HgZn2S3 [No. 186], neutral antisite Hg on the S sublattice (HgS) (next to 4 Zn), 36-atom supercell | DFT (PBE) | mean outward relaxation of the nearest neighbours around the defect: 0.290 Å | maximum host-atom displacement Δr_max: 0.346 Å
Li9Al4 [No. 12] | DFT (PBE) | theoretical energy band gap: 0.00 eV
MgZn2S2Se [No. 156], (11-20) slab, 4.0 Å thick layer | DFT (PBE) | specific surface energy: 0.28 J/m²
α-SnO [No. 129], freestanding sheet, 5 layers thick | rev-vdW-DF2 | average distance from each atom to its closest neighbor: 2.245 Å | height difference Δz between the highest and lowest atoms: 21.86 Å | mean spacing of neighbouring layers: 4.880 Å
Pb4SnS5 [No. 139], (100) slab, 8.5 Å thick layer | DFT (PBE) | specific surface energy: 0.22 J/m²
Ca3Ag3PSb2 [P-6] | DFT (PBEsol) | cell volume per atom: 22.2 A^3/atom
Hf2S [No. 194], (10-10) slab, 11.6 Å thick layer | DFT (PBE) | work function Φ: 3.43 eV
rock-salt ScN [No. 225] | PET-OMAD-S+D3(BJ) (machine-learned potential) | B0: 205 GPa [lab value: bulk modulus = 221 GPa (powder, synchrotron XRD in a diamond anvil cell to 53.9 GPa)]
ZrO2 [No. 137], (100) slab, 5.4 Å thick layer | r2SCAN meta-GGA | electron affinity χ: 1.94 eV [lab value: ZrO2 (phase not stated): electron affinity = 2.4 eV]
In3PAs2 [No. 44], (100) slab, 6.4 Å thick layer | DFT (PBE) | electron affinity χ: 4.44 eV
ordered Ga0.25Al0.75As0.25Sb0.75 [No. 160] | DFT (PBE) (remark: without LO-TO splitting) | ω_max(Γ): 341 cm^-1
ZnWO4 [No. 15], freestanding sheet, 2 layers thick | CHGNet 0.3.0+D3(BJ) (machine-learned potential) | cleaving energy: 0.43 J/m²
Pt2Ga3 [P-3m1], (0001) surface, 10.4 Å film | DFT (PBEsol) (remark: doubtful) | density of states within about 0.2 eV of the Fermi energy: 0.244 states/eV per atom
ordered W0.5Mo0.5S1.5Se0.5 [No. 156] | DFT-LDA | theoretical largest gap near EF: 0.676 eV | theoretical gap between the highest occupied and lowest unoccupied levels: 0.676 eV
NbMo [No. 35], W-on-Nb substitution (WNb) (site 3 of 3), 8.33% W-doped | DFT (PBEsol) | density of states within about 0.4 eV of the Fermi energy: 0.666 states/eV per atom
Pb2SnSe3 [P-3m1], (11-20) surface, 8.5 Å film | HSE06 hybrid DFT | theoretical energy band gap: 1.26 eV [lab value: Pb2SnSe3 (alloy, Fm-3m): band gap = 0.1 eV (film, doped, 2 K, infrared Landau-level magneto-spectroscopy)]
Ge2SnN4 [P21/m] | PET-MAD-S 1.6+D3(BJ) (machine-learned potential) | cell volume per atom: 13.6 A^3/atom
CoNiSi4 [No. 123], Au-on-Ni substitution (AuNi), 1 out of 4 | r2SCAN meta-GGA | substitutional energy: 2.51 eV
Ni2PI [Pmn21], (100) surface, 7.0 Å film | DFT (PBE) | density of states within about 0.2 eV of the Fermi energy: 0.709 states/eV per atom
ordered Al0.5In1.5O3 [No. 146] | DFT (PBE) | εs: 13.8
NiCuAl [No. 8], (010) slab, 8.2 Å thick layer | r2SCAN meta-GGA | theoretical energy band gap: 0.00 eV
SnGeO4 [Cmmm], (010) surface, 13.1 Å film | HSE06@PBE | theoretical Eg (direct): 2.592 eV
MgRuN2 [No. 160], neutral Mg vacancy (VMg), 28-atom supercell | r2SCAN meta-GGA | density of states within about 0.4 eV of the Fermi energy: 0.489 states/eV per atom
rutile VO2 [No. 136] | DFT-LDA | cell volume per atom: 9.4 A^3/atom [lab value: volume = 9.77 Å³/atom (diffraction)]
ordered In0.8Ga0.2Sb0.6As0.4 [No. 8] | rSCAN (remark: doubtful: it includes the strain energy of another functional's geometry) | ΔHf: -0.28 eV per atom
Ge3Si12P [No. 1], middle dopant–dopant configuration | PET-MAD-S 1.6 (machine-learned potential) | E(pair) − E(isolated defects): 0.306 eV
InGa5As6 [No. 157] | DFT (PBEsol) | Debye temperature (elastic): 310.4 K
Cu3Sn [No. 194], (0001) slab, 8.6 Å thick layer | WC | density of states within about 0.2 eV of the Fermi energy: 0.273 states/eV per atom
alpha-quartz SiO2 [No. 154], (0001) slab, 9.1 Å thick layer | DFT (PBE) | ionization potential (IP): 8.33 eV [lab value: SiO2 (amorphous): ionisation energy = 9.4 eV]
Cs3P2Cl9 [No. 164] | SevenNet-0 (machine-learned potential) | ΔHf: -1.27 eV per atom
zinc-blende AlAs [F-43m], (110) surface, 10.0 Å film | HSEsol | theoretical Eg (direct): 1.917 eV [lab value: bulk AlAs (zinc blende, F-43m): smallest direct gap = 2.9 eV (photoresponse of surface barrier contact)]
AlPS4 [P-42c] | PBE+D3(BJ) | length of lattice vector a: 5.680 Å | c lattice constant: 8.668 Å